crystal & space group & system & theory & remark & calculated minimum direct band gap [eV] & observed \\
\hline
ZnCdSc$_{4}$O$_{8}$ & F$\bar{4}$3m & at the lattice parameters of ZnCdIn$_{4}$O$_{8}$ & rSCAN & - & 3.329 & - \\
HfSnGe$_{2}$O$_{8}$ & I$\bar{4}$ & - & r²SCAN & - & 3.099 & - \\
LaBiAl2O6 & P42/mcm & +1.5% uniaxial strain along [100], other dimensions held & GGA-PBEsol & - & 2.903 & - \\
alpha-calcium fluoride & - & applied [001]–[110] shear of +4.5% & HSEsol & - & 9.622 & unstrained CaF2 (Fm-3m): smallest direct gap 12.1 eV (far-UV reflectance) \\
h-BN & P63/mmc & +1.5% uniaxial strain along [1-100] & PBE0 & - & 5.498 & BN (hexagonal (layered), P63/mmc): smallest direct gap 6.42 eV (film, 300 K, photocurrent excitation spectroscopy) \\
ordered WSe$_{1.75}$Te$_{0.25}$ & Cm & - & HSE06@PBE & - & 1.554 & - \\
CdHg3Br8 & P-42m & - & PBE0@PBE & - & 3.341 & - \\
ordered Ga$_{0.5}$Al$_{1.5}$O$_{3}$ & R$\bar{3}$ & - & HSE06@PBE & - & 6.598 & Ga0.5Al1.5O3 (alloy, R-3c): band gap 7.88 eV (film, XPS energy-loss onset) \\
ordered Zr$_{0.5}$Hf$_{0.5}$O$_{2}$ & P$\bar{4}$m2 & - & HSE06@PBE & - & 6.405 & - \\
Al$_{4}$Te$_{2}$SeS & P3m1 & (0001) biaxial strain, ε = -1.5% & B3PW91 & - & 2.536 & - \\
ordered Sn$_{0.2}$Si$_{0.8}$C & P3m1 & applied [1$\bar{1}$00]–[11$\bar{2}$0] shear of +2.25% & GFN1-xTB (tight binding) & - & 2.526 & - \\
hafnium diselenide & - & nanosheet, isotropic in-plane strain of +1.6% & HSE06@PBE & - & 2.466 & - \\
In2GaAlS6 & P-6m2 & at 1 GPa & HSE06@PBE & - & 1.363 & - \\
niobium pentoxide & Cmmm & - & GGA-PBE & - & 2.239 & Nb2O5 (orthorhombic, Pbam): band gap 3.5 eV \\
CaFCl & P6$_{3}$/mmc & +0.75% uniaxial deformation along [1$\bar{1}$00] & PBE+D3 & - & 5.544 & - \\
ordered Mg$_{0.5}$Zn$_{0.5}$O & P3m1 & - & HSE06@PBE & - & 3.599 & Mg0.5Zn0.5O (alloy, P63mc): band gap 4.5 eV (film) \\
Ba$_{2}$CaTi$_{3}$O$_{9}$ & Amm2 & - & GGA-PBEsol & - & 2.657 & - \\
wurtzite GaN & P63mc & +1.2% biaxial strain in the (0001) plane & HSE06@PBE & - & 2.766 & unstrained GaN (hexagonal, P63mc): band gap 3.4 eV \\
silicon & - & - & MS2 & - & 3.254 & smallest direct gap 3.4 eV (300 K) \\
aluminum fluoride & Pm$\bar{3}$m & (001) biaxial strain, ε = -1% & GW (G0W0@PBEsol) & - & 13.31 & unstrained AlF3 (R-3c): band gap 11.0 eV (approximate value) \\
NaAuC2N2 & R-3 & - & GGA-PBEsol & - & 1.204 & - \\
ordered Sc$_{0.5}$Al$_{0.5}$N & R3m & (10$\bar{1}$0) biaxial strain, ε = +0.75% & mBJ & doubtful: the k-points may have missed a band edge, or a crossing of bands & 4.247 & - \\
ScInSb2Te6 & - & sheet & GGA-PBEsol & doubtful: the gap is so narrow that the bands may be crossed or inverted & 0.709 & - \\
Zr$_{2}$GeSiO$_{8}$ & Cmm2 & - & B3LYP & - & 4.611 & - \\
VCoSi & F$\bar{4}$3m & +3% uniaxial deformation along [001], cell otherwise fixed & r²SCAN & - & 1.255 & - \\
RbAlPBr & Cc & (100) biaxial strain, ε = +1% & GGA-PBEsol & - & 1.927 & - \\
ZnCdSeTe & Pmm2 & - & GGA-PBEsol & - & 0.560 & - \\
GaAl$_{2}$BN$_{4}$ & Pmm2 & at p = 8 GPa & optB88-vdW & - & 2.149 & - \\
ordered Mg$_{0.75}$Zn$_{0.25}$S & C2/m & (010) biaxial strain, ε = -2.4% & LAK & - & 2.722 & - \\
In3GaO6 & R3 & -2% biaxial strain in the (0001) plane & HSE06@PBE & - & 3.088 & - \\
ordered Si$_{1.5}$Ge$_{1.5}$N$_{4}$ & Pm & - & DFT-LDA & - & 3.347 & - \\
NaBiTi2O6 & R3 & +1.6% uniaxial strain along [0001], other dimensions held & GGA-PBEsol & - & 2.822 & unstrained Na0.5Bi0.5TiO3 (alloy, R3c): optical gap 3.03 eV (ceramic, direct-gap Tauc extrapolation, UV-visible Tauc plot) \\